Within r²SCAN+rVV10, MgZnSn2As4 (space group I-4) is found to have an E_f of -0.32 eV/atom. Within r2SCAN, a configurationally random alloy of BaGe0.25Si0.75O3 (space group P212121, orthorhombic) is found to have an E_f of -3.04 eV/atom. Within r2SCAN, a configurationally random alloy of La1.5Gd0.5CuO4 (space group I4/mmm, tetragonal) is found to have an E_f of -2.87 eV/atom. Measurements on UOBr2 (phase not stated) find a formation enthalpy of -233 kcal/mol (298 K). UOBr2 (space group Cm) was studied in r²SCAN+rVV10, where its E_f equals -2.40 eV/atom. Dy6Mn23 (space group Fm-3m, cubic) was studied in r2SCAN, where its E_f equals -0.11 eV/atom. A configurationally random alloy of Mo0.5Cr0.5 (space group Im-3m, cubic) was studied in r2SCAN, where its E_f equals 0.12 eV/atom. S2Ta3 (space group Aem2, orthorhombic) was studied in r2SCAN, where its E_f equals -0.88 eV/atom. A configurationally random alloy of Mo0.062Al0.938P (space group F-43m, cubic) was studied in r2SCAN, where its E_f equals -0.65 eV/atom. Within r²SCAN+U, a random alloy of Fe0.25Zn0.75Ta2O6 (space group P42/mnm) is found to have an E_f of -2.88 eV/atom. A configurationally random alloy of CuB0.893Al0.107Se2 (space group I-42d, tetragonal) was studied in r2SCAN, where its E_f equals -0.23 eV/atom. BrClTi (space group Pmn21, orthorhombic) was studied in r²SCAN+U+rVV10, where its E_f equals -1.67 eV/atom. Within r2SCAN, C4MoTi4 (space group I4/m, tetragonal) is found to have an E_f of -0.81 eV/atom. NiCoAsO6 (space group P-31c) was studied in r2SCAN, where its E_f equals -1.12 eV/atom. CaHg3Br8 (space group R-3m) was studied in r²SCAN+rVV10, where its E_f equals -0.96 eV/atom. Within r2SCAN, MoO6Ta2 (space group C2/m, monoclinic) is found to have an E_f of -2.58 eV/atom. Within r²SCAN+rVV10, a configurationally random alloy of PbS0.371Te0.629 (space group Fm-3m, cubic) is found to have an E_f of -0.52 eV/atom. Within r²SCAN+rVV10, a configurationally random alloy of Y0.5Sb1.5S3 (space group Pnma, orthorhombic) is found to have an E_f of -0.83 eV/atom. Within r²SCAN+U+rVV10, Cd3Cl8Mn (space group R-3m, rhombohedral) is found to have an E_f of -1.42 eV/atom. Measurements on GaRu (Pm-3m) find a formation enthalpy of -0.3669 eV/atom (powder, high-temperature direct synthesis calorimetry). CsCl-type GaRu was studied in r2SCAN, where its E_f equals -0.33 eV/atom. A configurationally random alloy of Ru0.067Ga0.933P (space group F-43m, cubic) was studied in r2SCAN, where its E_f equals -0.48 eV/atom. Within r²SCAN+rVV10, DyGeI2Tm (space group R3m, rhombohedral) is found to have an E_f of -1.42 eV/atom. Y4Zr3O12 (space group P1) was studied in r2SCAN, where its E_f equals -3.84 eV/atom. 4Hb-TaSe2 (space group P63/mmc) was studied in r²SCAN+rVV10, where its E_f equals -0.93 eV/atom. Within r2SCAN, a random alloy of Nb3.667V1.333Se4 (space group I4/m) is found to have an E_f of -0.78 eV/atom.